Computed values

We ran MACE-MPA-0 (machine-learned potential) on Sc6Sn2C in No. 164 and found that its shear modulus (Hill average) is 42.16 GPa, its Young's modulus (Hill average) is 101.5 GPa, its elastic constant C11 is 134.6 GPa, its elastic constant C12 is 30.47 GPa, its elastic constant C13 is 19.70 GPa and its elastic constant C33 is 109.8 GPa.

When Rb3CdH5 in No. 140 is calculated with r²SCAN+D4, the lowest optical phonon at the zone centre (negative if imaginary) is 41.28 cm⁻¹, the mean electronic relative permittivity is 2.931, the long-wavelength refractive index (mean over directions) is 1.712 and the birefringence (extraordinary less ordinary index) is 0.023.

When Pd3Al in No. 71 is calculated with r²SCAN, the volume is 15 Å³/atom.

We ran r²SCAN on Ga2Al2N3Sb in No. 8 and found that its lowest optical phonon at the zone centre (negative if imaginary) is 75.38 cm⁻¹.

When PtAu2Zn3 in No. 123 is calculated with SG4, the density of states within about 0.2 eV of the Fermi level is 0.289 states/eV per atom.

We ran PBEsol+D3(BJ) on MgCdZn3S5 in No. 160 and found that its hole mass (harmonic mean over directions) is 0.527 m_e.

We ran r²SCAN on BaSrMgMoO6 in F-43m (at 15 GPa) and found that its static dielectric constant is 19.

We ran MACE-MPA-0 (machine-learned potential) on Ag2HgSiTeSe3 in Pmn21 and found that its bulk modulus is 38 GPa.

We ran MACE-MPA-0 (machine-learned potential) on InGa2BSb4 in Pm (+2% biaxial strain in the (001) plane) and found that its energy relative to the unstrained cell is 6.124 meV/atom and its mean in-plane stress, positive in tension is 1.710 GPa.

We ran N12-SX on Sn2TiS3Se3 in No. 156 (under 2 GPa) and found that its theoretical band gap is 0.9 eV.

We ran MACE-MPA-0 (machine-learned potential) on delafossite PdCoO2 (uniaxial strain ε = +1.5% along [1-100]) and found that its energy relative to the unstrained cell is 0.980 meV/atom and its uniaxial stress, positive in tension is 1.891 GPa.

We ran HISS+SOC on Pb5CdS5Se in P3m1 and found that its theoretical smallest direct gap is 0.669 eV.

When AgCuZnSiTe2Se2 in No. 1 is calculated with PET-OMat-S (machine-learned potential), the volume is 26 Å³/atom.

We ran WC on MgTiRhIn in No. 216 and found that its formation energy is -0.4 eV/atom.

When In3Ga3Sb2As3P in Cm is calculated with r²SCAN, the mean distance from P to its 4 nearest neighbours is 2.488 Å and the mean distance from As to its 4 nearest neighbours is 2.563 Å.

We ran AM05 on BaNiSO in No. 63 (remark: doubtful: it includes the strain energy of another functional's geometry) and found that its formation energy is -1.6 eV/atom.

When Mg4LaY in No. 216 is calculated with HSE, the volume is 27 Å³/atom.

When Ta2O5 in Cmmm (+1.2% biaxial strain in the (100) plane) is calculated with HSE, the theoretical band gap is 3.7 eV. In experiments on unstrained Ta2O5 (Amm2), the band gap is 4.0 eV (powder, diffuse reflectance).

When Rh2GaB2 in No. 139 is calculated with r²SCAN-L, the density of states within about 0.2 eV of the Fermi level is 0.331 states/eV per atom.

We ran MS-B86bl on Ba2As in I4/mmm (+3% biaxial strain in the (100) plane) and found that its density of states within about 0.2 eV of the Fermi level is 0.522 states/eV per atom.

When Ba2ScAlO5 in No. 74 is calculated with HSE, the theoretical band gap is 4.7 eV.

When Ge2SeTe in No. 166 is calculated with r²SCAN+SOC (remark: doubtful: the gap is so narrow that the bands may be crossed or inverted), the theoretical smallest direct gap is 0.134 eV.

We ran LDA on CoPt4 in No. 87 and found that its net magnetic moment is 0.6 μB/atom.

We ran GGA-PBEsol on Ni2CuGa in No. 123 and found that its lowest optical phonon at the zone centre (negative if imaginary) is 160.0 cm⁻¹.

We ran MGGAC on cassiterite (SnO2) (biaxially strained by +1.5% in the (100) plane) and found that its theoretical smallest direct gap is 2.080 eV. Experiment gives SnO2 (P42/mnm) a band gap of 3.5 eV (n-type electrode).

We ran PET-OMAD-S (machine-learned potential) on Sc2InAlN4 in Pm and found that its formation energy is -1.2 eV/atom.

When AuLiIn2O4 in No. 187 (under 4 GPa) is calculated with HSE (remark: without LO-TO splitting), the highest zone-center phonon frequency is 929 cm-1.

When SnPb2CGe2 in I-4m2 is calculated with r²SCAN, the volume is 26 Å³/atom.

We ran HSE on Nb2ZnC in No. 194 and found that its volume is 14 Å³/atom.

We ran r²SCAN on AuHg2GaS4 in No. 121 (remark: without LO-TO splitting) and found that its highest zone-center phonon frequency is 324 cm-1.

When Ga5As4Sb in No. 160 (under 3 GPa) is calculated with GGA-PBEsol, the volume is 23 Å³/atom.

When cubic perovskite CsMgCl3 is calculated with GGA-PBEsol, the mean electronic relative permittivity is 3.108, the long-wavelength refractive index (mean over directions) is 1.763 and the birefringence (extraordinary less ordinary index) is 0.000.